Simulation summary

- ordered Ge0.5Si0.5O2 in No. 9: HSE06 calculated bandgap 6.53 eV
- Y7InO12 in No. 6: r2SCAN+rVV10 (remark: doubtful) hole eff. mass (directional harmonic avg.) 2.299 m0
- ordered CdPbS0.5Te1.5 in No. 156: r²SCAN hole eff. mass (directional harmonic avg.) 0.605 m0
- Zr2CSn in R-3m: r2SCAN+SOC N(E) within ~0.2 eV of EF 0.478 states/eV per atom, mean Fermi speed 5.255 10⁵ m/s
- ordered Sc0.2In0.6Al0.2N in No. 160, +3% [1-100] uniaxial strain: r²SCAN atomic volume 14.5 Å³ per atom
- CsSbTe2 in No. 160: PET-OMat-S (machine-learned potential) bulk modulus B 22 GPa
- Rb2AgRhF6 in No. 225: rev-vdW-DF2 calculated bandgap 1.34 eV
- GaBP2 in No. 115, at 8 GPa: GW (G0W0@r2SCAN) calculated bandgap 1.18 eV
- full-Heusler LiPd2Si: r²SCAN N(E) within ~0.2 eV of EF 0.396 states/eV per atom, mean Fermi speed 8.135 10⁵ m/s
- Zn2AsI in No. 122: SevenNet-0 (machine-learned potential) formation energy -0.36 eV atom⁻¹
- ordered Mo0.75W0.25Te2 in No. 187: PBEsol+DMFT largest long-lived d-shell local moment in the paramagnetic state 0.000 μB, max. instantaneous d moment 1.782 μB
- rutile germania, sheared by +4.5% between the [001] and [110] axes: SOGGA11 (remark: without LO-TO splitting) highest optical phonon frequency at Γ 810 cm^-1 [measured: unstrained GeO2 (rutile, P42/mnm): highest zone-centre phonon 870 cm⁻¹ (single crystal, nonpolarized backscattering Raman)]
- Ta3Cu in No. 123: SOGGA calculated bandgap 0.00 eV
- L10 NiFe in No. 123, +1.5% [100] uniaxial strain: EAM (force field) lowest optical-branch frequency at the BZ center (negative for an imaginary mode) 387.6 cm^-1
- ZnAlPO in No. 29: PBEsol formation energy -1.07 eV atom⁻¹
- Nb5Pt in No. 65: HSE06 N(E) within ~0.2 eV of EF 0.617 states/eV per atom
- YHfN2 in No. 166: r²SCAN a 3.297 Å, unit cell dimension c 16.41 Å, crystal density 9.523 g/cc, mean distance to the closest neighbouring atom 2.307 Å
- β1-trinickel silicide, +2% [110] uniaxial strain: LDA N(E) within ~0.2 eV of EF 0.530 states/eV per atom, mean Fermi speed 1.561 10⁵ m/s, strain energy per atom 3.886 meV per atom, σ_uniaxial (tensile > 0) 5.976 GPa
- Bi4AsPSe3S in Cm: LDA (remark: doubtful: the gap is so narrow that the bands may be crossed or inverted) calculated bandgap 0.02 eV
- ZrScPd4Zn6 in No. 107: HSE03 N(E) within ~0.4 eV of EF 0.418 states/eV per atom
- InB3P2As2 in P3m1: HSE06 (remark: without LO-TO splitting) highest optical phonon frequency at Γ 793 cm^-1
- MgGa2Se3Te in No. 1, +1.5% uniaxial deformation along [010], cell otherwise fixed: r²SCAN mean distance to the closest neighbouring atom 2.482 Å, shortest Se–neighbor distance in the first coordination shell 2.430 Å, longest Se–neighbour distance in the first coordination sphere 2.610 Å
- Ru2RhNiAl4 in Pmm2, -2% uniaxial strain along [100]: PBEsol (remark: doubtful: the average over energy may be far from the value at the Fermi level itself, and can even change the other way) N(E) within ~0.2 eV of EF 0.254 states/eV per atom
- zinc blende Si0.5Ge0.5, -1.2% (110) biaxial strain: GFN1-xTB (tight binding) strain energy per atom 3.096 meV per atom, mean biaxial stress (tension positive) -1.823 GPa
- SnGeC in No. 156: r²SCAN N(E) within ~0.4 eV of EF 0.251 states/eV per atom
- ordered NbOI0.5Br1.5 in No. 1: r2SCAN+D3(BJ) formation energy -1.83 eV atom⁻¹
- Ti4Pd in No. 139: r2SCAN+SOC atomic volume 16.5 Å³ per atom
- Nb3V2Cr in No. 65, +3.6% biaxial strain parallel to (001), zero out-of-plane strain: HSE06 lowest optical-branch frequency at the BZ center (negative for an imaginary mode) 101.4 cm^-1
- WRu3Al2 in No. 123: PET-OMat-S (machine-learned potential) bulk modulus B 220 GPa
- ordered InP0.5As0.25Sb0.25 in No. 121: r2SCAN+rVV10 formation energy -0.29 eV atom⁻¹
- Ba2HfOS3 in No. 71: MS-PBEl electron effective mass 0.63 m0
- CrB-type vanadium monoboride: r²SCAN longest B–neighbour distance in the first coordination sphere 1.787 Å